At the r2SCAN meta-GGA level, MgAg in No. 63 shows a softest optical mode frequency at q = 0 (negative if unstable) of 44.15 cm-1.

According to PET-MAD-S 1.6 (machine-learned potential), WTaGeSi3 in Cm has a modulus of rigidity (Hill average) of 142.3 GPa, a Young's modulus E in the Hill approximation of 333.2 GPa, a ν_VRH of 0.171, a polycrystalline P-wave velocity of 5.950 km s⁻¹, a polycrystalline shear wave velocity of 3.748 km s⁻¹ and a Debye temperature Θ_D from the average sound velocity of 506.6 K.

According to DFT (PBEsol), MnSe in R-3m (+1.5% biaxial strain in the (0001) plane, other dimensions held) has an average distance from each atom to its closest neighbor of 2.676 angstrom, a minimum distance from Se to its nearest neighbors of 2.676 angstrom and a d_max from Se to its first coordination shell of 2.676 angstrom.

According to r2SCAN meta-GGA, SiGeN2O in No. 9 (+2% [100] uniaxial strain) (remark: doubtful) has a hole eff. mass (directional harmonic avg.) of 3.402 mₑ.

According to DFT (PBEsol), ZnO in No. 166 (constrained to the NiO lattice) has a bulk modulus B of 302 GPa. Experiment gives unstrained ZnO (wurtzite, P63mc) a bulk modulus of 139.4 GPa.

At the PET-MAD-S 1.6 (machine-learned potential) level, δ-CsPbI3 in No. 62 shows an enthalpy of formation of -1.36 eV atom⁻¹. Experimentally, it has a formation enthalpy of -1.117 eV/atom (solution calorimetry in DMSO).

According to DFT (PBE), Al2PCl in No. 31 has a hole eff. mass (directional harmonic avg.) of 0.466 mₑ.

At the PBE+U level, CuMnAsO4 in No. 62 shows a lattice parameter a of 11.17 angstrom, a unit-cell edge length b of 6.258 angstrom and a c of 5.163 angstrom.

At the DFT (PBE) level, Co2IrNiAs2 in P-62m (-2% biaxial strain in the (0001) plane) shows a volume of 13.2 Å³/atom.

According to rev-vdW-DF2, beta-SnS (+2.4% [001] uniaxial strain, lateral dimensions fixed) has a computed min. direct gap of 0.690 eV. In the lab, unstrained SnS (α, orthorhombic) shows a smallest direct gap of 1.3 eV.

At the RPBE level, hexagonal TiB2 (-1% isotropic strain within the (11-20) plane) shows an average DOS within approximately ±0.2 eV of the Fermi level of 0.128 states/eV per atom, a ΔE vs. the undeformed cell of 3.416 meV/atom and a mean in-plane stress (negative in compression) of -6.366 GPa.

According to DFT (PBEsol), Co2NiSi6 in No. 139 (+1.6% isotropic strain within the (110) plane) has an average DOS within approximately ±0.2 eV of the Fermi level of 0.262 states/eV per atom.

According to SevenNet-l3i5 (machine-learned potential), Hf2CoNi3Si4 in C222 (-2.25% biaxial strain in the (100) plane) has a volume of 13.4 Å³/atom.

At the PBE+rVV10L level, WMoSe2Te2 in No. 187 (+2.25% [1-100] uniaxial strain, lateral dimensions fixed) (remark: doubtful) shows a hole eff. mass (directional harmonic avg.) of 1.030 mₑ.

According to SCAN, Hf3Nb3C4 in No. 156 has an average DOS within approximately ±0.2 eV of the Fermi level of 0.590 states/eV per atom.

According to MACE-MPA-0+D3(BJ) (machine-learned potential), Ta2O5 in No. 59 has an enthalpy of formation of -3.02 eV atom⁻¹. In the lab, Ta2O5 (β) shows a formation enthalpy of -489 kcal/mol (powder, 298.15 K, combustion bomb calorimetry).